Formula & Space group & System & Method & Remark & Result & experimental value \\
\hline
AuGaO2 & R-3m & at 20 GPa & r2SCAN+rVV10 & - & volume 10.9 Å³ per atom & - \\
thallium(I) chloride & Cmcm & - & r2SCAN+rVV10 & - & density 6.781 g/cm³; mean distance to the nearest neighbour 2.966 Å; mean distance from Cl to its 7 nearest neighbours 3.275 Å & TlCl (CsCl type, Pm-3m): density 7.018 g/cm³ (298 K, X-ray density) \\
rutile tin dioxide & - & 4.5 GPa & AM05 & - & volume 12.0 Å³ per atom & SnO2 (P42/mnm) at ambient pressure: volume 11.97 Å³/atom (diffraction) \\
rhombohedral LaGaO3 & R-3c & - & DFT (LDA) & doubtful: it includes the strain energy of another functional's geometry & formation energy -3.06 eV per atom & - \\
TiK2Cs2Te4 & C222 & - & hybrid DFT (HSE06) & doubtful & mean electron effective mass 5.38 electron masses & - \\
Ga5PtSc3 & P-62m & - & PET-OMat-S (machine-learned potential) & - & elastic constant C44 76.10 GPa; Poisson's ratio (Hill average) 0.241; longitudinal speed of sound in a polycrystal 4.982 km/s; transverse speed of sound in a polycrystal 2.909 km/s; elastic Debye temperature 367.4 K & - \\
Pd2Zr3Hf & P4mm & - & WC & - & density of states within about 0.2 eV of the Fermi level 0.727 states/eV per atom & - \\
RuIr2 & Immm & - & hybrid DFT (HSE06) & - & density of states within about 0.2 eV of the Fermi level 0.675 states/eV per atom; mean Fermi velocity 7.085 10⁵ m/s & - \\
Co2ZrAs2 & I4/mmm & - & DFT-PBEsol & - & formation energy -0.57 eV per atom & - \\
In2RhMg6 & P-62m & - & DFT-PBEsol & - & calculated band gap 0.00 eV & - \\
AuLi2As & P63/mmc & - & DFT (r2SCAN) & - & volume 16.8 Å³ per atom & - \\
delafossite cuprous aluminate & R-3m & - & DFT-PBEsol & - & lowest optical phonon at the zone centre (negative if imaginary) 153.4 cm⁻¹ & - \\
In3CuP2S2 & P-4m2 & - & hybrid DFT (HSE06) & - & bulk modulus 68 GPa & - \\
PbCdCu2S2Se2 & C2 & +3.6% shear, axes [010] and [100] & DFT (r2SCAN) & - & lowest optical phonon at the zone centre (negative if imaginary) 54.26 cm⁻¹ & - \\
In5P4As & I-4m2 & - & PET-OMAD-S+D3(BJ) (machine-learned potential) & - & volume 25.2 Å³ per atom & - \\
Ag2Au & I4/mmm & +1% biaxial strain in the (001) plane & DFT (r2SCAN) & - & density of states within about 0.2 eV of the Fermi level 0.264 states/eV per atom; mean Fermi velocity 12.32 10⁵ m/s; energy relative to the unstrained cell 0.864 meV/atom; mean in-plane stress, positive in tension 0.561 GPa & - \\
Mn2LuO6 & P-31m & - & BEEF-vdW & - & volume 11.3 Å³ per atom & - \\
LaHF2 & R3m & - & RPA@r2SCAN & - & formation energy -2.95 eV per atom & - \\
Cu2InPSe4 & I-42m & - & vdW-DF-cx & - & calculated band gap 0.00 eV & - \\
Mn2GaSi & Immm & - & MACE-MPA-0 (machine-learned potential) & - & volume 12.7 Å³ per atom & - \\
NaBaAgSnS4 & I-4 & at 1 GPa & DFT-PBEsol & without LO-TO splitting & highest zone-center phonon frequency 348 cm⁻¹ & - \\
AuMoTa & Cmmm & - & DFT-PBEsol & - & transverse speed of sound in a polycrystal 1.990 km/s; elastic Debye temperature 262.9 K & - \\
TaB3 & C2/m & - & PET-OMat-S (machine-learned potential) & - & formation energy -0.38 eV per atom & - \\
CrTi2Hf & Immm & - & AM05 & doubtful: it includes the strain energy of another functional's geometry & formation energy 0.05 eV per atom & - \\